At the HSE level, AgMgCl3 in R-3 shows a theoretical E$_{g}$ of 4.6 eV.
According to DD-r²SCANH with spin-orbit coupling, GeSiSe3 in P21/c has a theoretical E$_{g}$ of 2.6 eV.
At the r²SCAN+rVV10 level, Hf1 Te4 in #11 shows a theoretical E$_{g}$ of 0.4 eV.
According to HSE, Al2 Cs1 Ga3 Se9 Te3 Zn4 in #1 has a theoretical E$_{g}$ of 2.8 eV.
At the HSE level, Be1 Cd1 P4 Sn2 in #82 shows a theoretical E$_{g}$ of 1.6 eV.
According to r²SCANh, B15 Cu16 Re1 S32 in #81 has a theoretical E$_{g}$ of 1.5 eV.
At the an optimally tuned hybrid with spin-orbit coupling level, Ag1 Ga1 Hg2 S4 in #121 shows a theoretical E$_{g}$ of 1.3 eV.
According to DD-r²SCANH with spin-orbit coupling, Cu1 I4 Y1 in #12 has a theoretical E$_{g}$ of 3.1 eV.
At the HSE level, K-β-alumina (KAl$_{11}$O$_{17}$) shows a theoretical E$_{g}$ of 6.7 eV.
According to DD-r²SCANH with spin-orbit coupling, thallium tungstate in #5 has a theoretical E$_{g}$ of 5.0 eV.
At the r²SCAN+rVV10 level, Ge2 Se1 Te1 in #26 shows a theoretical E$_{g}$ of 0.8 eV.
According to HSE, Al1 Ga3 N4 in #6 has a theoretical E$_{g}$ of 3.7 eV. When Al0.25Ga0.75N (alloy) is measured, the optical gap is 4.2 eV (film, nanostructure, 10 K, approximate absorption edge, waveguide layer in GaN quantum dot heterostructure, photoluminescence excitation).
At the DD-RSH-CAM with spin-orbit coupling level, As2 Ca3 Cd2 Se2 in #166 shows a theoretical E$_{g}$ of 1.7 eV.
At the HSE level, B1 Be12 C7 in #148 shows a theoretical E$_{g}$ of 2.4 eV.
According to r²SCAN, Zn14InGa3O20 in P21/m has a theoretical E$_{g}$ of 0.5 eV.
At the DD-RSH-CAM with spin-orbit coupling level, Ag2 Cu1 O4 P1 in #1 shows a theoretical E$_{g}$ of 2.5 eV.
According to r²SCAN, Ca1 Ni1 O3 in #62 has a theoretical E$_{g}$ of 0.2 eV.
At the HSE level, Mo2 O4 Rb1 in #11 shows a theoretical E$_{g}$ of 0.7 eV.
At the DD-r²SCANH with spin-orbit coupling level, F6 In1 Li1 Rb2 in #225 shows a theoretical E$_{g}$ of 11.3 eV.
At the GGA-PBEsol level, O7 Pd1 Pr2 Sn1 in #74 (remark: 4f levels left out) shows a theoretical E$_{g}$ of 0.7 eV.
At the r²SCAN level, Co1 Si1 Y2 in #194 shows a theoretical E$_{g}$ of 0.0 eV.
At the r²SCAN+rVV10 level, ruthenium ditelluride in #205 shows a theoretical E$_{g}$ of 0.2 eV. As measured, it has a band gap of 0.39 eV (single crystal, optical absorption).
At the HSE level, Ba1 Ca4 Te5 in #166 shows a theoretical E$_{g}$ of 1.9 eV.
According to HSE, Ag1 La1 O2 in #166 has a theoretical E$_{g}$ of 4.2 eV.
According to HSE, Bi7 I1 La8 O32 in #1 has a theoretical E$_{g}$ of 1.5 eV.
At the PBE0 level, double perovskite Sr$_{2}$ScTaO$_{6}$ in #14 shows a theoretical E$_{g}$ of 5.9 eV.
According to r²SCAN, NiW2O6 in P42/mnm has a theoretical E$_{g}$ of 1.0 eV.
According to an optimally tuned hybrid with spin-orbit coupling, Hf1 Li2 Mg1 O4 in #13 has a theoretical E$_{g}$ of 8.0 eV.
At the HSE level, Cd3 N4 W1 in #31 shows a theoretical E$_{g}$ of 2.3 eV.
According to r²SCAN+rVV10, Se5 Te1 in #5 has a theoretical E$_{g}$ of 0.9 eV.
At the r²SCAN level, iron chromium sulfide in #12 shows a theoretical E$_{g}$ of 0.1 eV.
According to HSE06 with spin-orbit coupling, Br9 In4 K5 in #139 has a theoretical E$_{g}$ of 2.0 eV.